Calculated properties

## GaAl$_2$Te$_3$ (C2/m)
r²SCAN+rVV10 results
E$_f$: -0.44 eV per atom

## LaUO2Cl2 (P4mm), at 300 K
r²SCAN+U results
wavenumber below which vibrational modes carry 50% of the heat current: 66 1/cm
wavenumber below which vibrational modes carry 90% of the heat current: 348 1/cm

## WSeS (P-6m2), electrons
HSE06 + SOC results
900 K Seebeck coefficient when doped to 1e+18 carriers per cubic centimeter: -561 μV/K
900 K Seebeck coefficient when doped to 1e+19 carriers per cubic centimeter: -407 μV/K
900 K Seebeck coefficient when doped to 1e+20 carriers per cubic centimeter: -214 μV/K
900 K Seebeck coefficient when doped to 1e+21 carriers per cubic centimeter: -91 μV/K

## spinel CdIn2O4 (Fd-3m), at 600 K
r2SCAN meta-GGA results
phonon frequency below which 50% of the heat is carried for a grain size of 100 nm: 63 1/cm
phonon frequency below which 90% of the heat is carried for a grain size of 100 nm: 178 1/cm

## ZnNiTiO4 (Imma), at 600 K
r²SCAN+U results
phonon frequency below which 50% of the heat is carried for a grain size of 100 nm: 85 1/cm
phonon frequency below which 90% of the heat is carried for a grain size of 100 nm: 275 1/cm

## Li4NCl (R-3m), at 300 K
r2SCAN meta-GGA results
κ$_L$: 3.4 W/m·K
κ$_L$ (isotopically pure): 3.5 W/m·K
phonon thermal conductivity for a grain size of 100 nm: 2.9 W/m·K
thermal diffusivity α (lattice only): 1.3 mm²/s
C$_V$ per unit volume: 2.59 MJ/(m³ K)
heat-capacity-weighted anharmonic phonon linewidth as a percentage of frequency: 5.4

## chalcopyrite copper gallium diselenide (I$\bar{4}$2d)
r2SCAN meta-GGA results
thermal pressure coefficient along the a axis at 300 K: 2.0 MPa/K
temperature derivative of thermal pressure in the b direction at 300 K: 2.0 MPa/K
c-axis thermal pressure coefficient at 300 K: 1.9 MPa/K

## Cr$_4$SiSe$_8$ (F$\bar{4}$3m)
r2SCAN meta-GGA results
average Cr vibrational frequency ω$_{av}$: 220 1/cm
average Si vibrational frequency ω$_{av}$: 320 1/cm
average Se vibrational frequency ω$_{av}$: 153 1/cm

## VBO$_4$ (I$\bar{4}$), hole carriers
r²SCAN + SOC results
peak relaxation-time-normalized power factor at 300 K: 28 ×10¹⁰ W/(m K² s)
peak relaxation-time-normalized power factor at 600 K: 49 ×10¹⁰ W/(m K² s)
peak relaxation-time-normalized power factor at 900 K: 57 ×10¹⁰ W/(m K² s)

## MgGe$_2$O$_5$ (C2/c), hole carriers
r²SCAN + SOC results
600 K Seebeck coefficient when doped to 1e+18 carriers per cubic centimeter: 789 μV/K
600 K Seebeck coefficient when doped to 1e+19 carriers per cubic centimeter: 590 μV/K
600 K Seebeck coefficient when doped to 1e+20 carriers per cubic centimeter: 393 μV/K
600 K Seebeck coefficient when doped to 1e+21 carriers per cubic centimeter: 202 μV/K

## 24R-silicon carbide
r2SCAN meta-GGA results
Si–C nearest-neighbor distance: 1.88 Å

## molybdenum diphosphide (Cmc2$_1$)
r2SCAN meta-GGA results
ρ (I ∥ a) at 300 K: 45 μΩ·cm
ρ$_b$(300 K): 54 μΩ·cm
c-axis resistivity at 300 K: 29 μΩ·cm
measured: resistivity 25.78 μΩ cm (orthorhombic Cmc21, single crystal, 300 K, four-probe resistivity)